First-principles data

- ordered Sn₀.₂Si₀.₈ (R3̄m): PET-OMat-S (machine-learned potential) volume 23 Å³ per atom
- NaCl-type SrO, +2.25% axial strain in the [001] direction: SCAN volume 17 Å³ per atom [lab value: unstrained SrO (Fm-3m): volume 17.19 Å³/atom (298 K, diffraction)]